Computed values

| Crystal | Space group | System | Functional | Result | expt. |
|---|---|---|---|---|---|
| monoclinic BiFeTa2O8 | Cm | +2% strain along the [010] axis, no transverse cell relaxation | PBE+U | net magnetic moment μ 0.42 μ_B/atom | - |
| hexagonal WMoTe4 | P-6m2 | - | r2SCAN+rVV10 | lowest optical phonon frequency at Γ (imaginary shown as negative) 22.76 cm^-1 | - |
| MgCdZn2O4 | Amm2 | - | PBEsol+D3 | energy difference ΔE with respect to the Pm ordered configuration -1.813 meV atom⁻¹ | - |
| spinel MgTi2O4 | - | under an applied pressure of 2.5 GPa | SCAN | near-Fermi-level density of states (DOS, window half-width ≈ 0.4 eV) 0.567 states/eV per atom | - |
| cubic Li6NBr3 | Fm-3m | under an applied pressure of 4 GPa | rSCAN | mean atomic volume 16.0 Å^3/atom | Li6NBr3 (Fm-3m) at ambient pressure: volume 17.59 Å³/atom (diffraction) |
| orthorhombic CuSbF4 | Cmmm | under an applied pressure of 12 GPa | DFT (PBEsol) | length of lattice vector a 6.300 Å; b-axis lattice constant 6.580 Å; c-axis length 3.732 Å; D_calc 5.609 g/cc; average nearest-neighbour interatomic distance 2.003 Å | - |
| cubic BaTaO3 | Pm-3m | - | DFT (r2SCAN) | mean atomic volume 13.7 Å^3/atom | - |
| hexagonal phosphorus tribromide | P63 | - | r2SCAN+D3(BJ) | length of lattice vector a 6.648 Å; c-axis length 6.975 Å; D_calc 3.368 g/cc; average nearest-neighbour interatomic distance 2.237 Å; shortest center-to-vertex distance in the Br coordination polyhedron 2.237 Å; longest Br–neighbour distance in the first coordination sphere 2.237 Å | PBr3 (Pnma): density 3.47 g/cm³ (from unit cell) |
| monoclinic GeSi2N4 | Pm | ε_biax = -1.2% in the (100) plane | DFT-LDA | mean atomic volume 10.7 Å^3/atom | - |
| rhombohedral ZrSi5C6 | R3 | - | DFT (PBE) | D_calc 3.709 g/cc; average nearest-neighbour interatomic distance 1.911 Å; length of lattice vector a 5.573 Å; c-axis length 15.16 Å; ⟨dNN⟩ (Zr site, 4-fold coordination) 2.183 Å | - |
| trigonal W2S3Se | P3m1 | - | PBE+D3(BJ) | static k value 12.2 | - |
| B1 cadmium sulfide | - | - | revPBE | theoretical E_gap 0.38 eV | CdS (hexagonal (wurtzite), P63mc): band gap 2.44 eV (powder, UV-Vis diffuse reflectance) |